Simulation summary

At the PBEsol level, orthorhombic Ag3Al5 (Fmm2) shows a computed band gap of 0.00 eV. According to r²SCAN, Na2Li2CaP2 (R-3m) (-2.4% uniaxial strain along [1-100]) has a computed band gap of 1.51 eV. According to LDA, trigonal ScGaN2 (P3m1) (-4.5% axial strain along [1-100] at fixed cross-section) has a computed band gap of 2.54 eV. According to LDA, Y2CoNiIn4 (Amm2) has a computed band gap of 0.00 eV. At the PBEsol level, tetragonal CaCd2GeSi (I4mm) (cell parameters taken from CaAg2GeSi) shows a computed band gap of 0.00 eV. At the LDA level, RbSrCO3F (P-6m2) shows a computed band gap of 4.10 eV. According to HSE06, orthorhombic Cd2AlPN4 (Pmn21) has a computed band gap of 2.42 eV. According to HSE06, orthorhombic CuSbS (Pnma) (cell parameters taken from CuSbSe) has a computed band gap of 0.78 eV. According to GAM, PtCoO2 delafossite (+2.25% [0001]/[11-20] shear strain) has a computed band gap of 0.00 eV. Experimentally, unstrained PtCoO2 (delafossite 3R, R-3m) has a band gap of 0 eV (metallic, no gap). According to HSE06, orthorhombic Cu5Ga (Cmmm) (ε_biax = -1% in the (001) plane) has a computed band gap of 0.00 eV. At the HSE06 level, TiVGe (I4/mmm) (-0.5% uniaxial strain along [100]) shows a computed band gap of 0.00 eV. At the HSE06 level, CuCdAlSe3 (Cm) shows a computed band gap of 1.39 eV. At the LDA level, tetragonal BaMgAgGe2 (I-4m2) shows a computed band gap of 0.00 eV. According to HSE06, cubic Cd7Sn (Fm-3m) (cell parameters taken from Ag7Sn) has a computed band gap of 0.00 eV. At the GW (G₀W₀@r2SCAN) level, CsCl-type strontium telluride shows a computed band gap of 1.56 eV. In the lab, SrTe (Fm-3m) shows a smallest direct gap of 3.6 eV (optical spectroscopy). At the HSE06 level, half-Heusler niobium iron antimonide (ε_biax = -3% in the (001) plane) shows a computed band gap of 1.10 eV. As measured, unstrained NbFeSb (F-43m) has a band gap of 0.51 eV (at an unstated temperature, from high-temperature transport measurements). At the r2SCAN+D3(BJ) level, tetragonal LiAgGa2Te4 (I-42m) shows a computed band gap of 0.67 eV. According to HISS+SOC, monoclinic K2SnHfSe4 (P2/m) (+1.12% [100]/[010] shear strain) has a computed band gap of 0.73 eV. According to PBEsol, trigonal SrSbBiO6 (P312) ([11-20] axis strained uniaxially by -3%) has a computed band gap of 1.88 eV. According to HSE06, cubic Ba2Sb (Fm-3m) has a computed band gap of 0.00 eV. According to r²SCAN, hexagonal Sc2Sn (P63/mmc) (cell parameters taken from Ti2Sn) has a computed band gap of 0.00 eV. According to WC, trigonal MnNi3Ga2 (P-3m1) has a computed band gap of 0.00 eV. According to HSE06, LiScPtSi (F-43m) has a computed band gap of 1.63 eV. At the SOGGA level, rhombohedral FrBiBr6 (R-3) shows a computed band gap of 0.00 eV.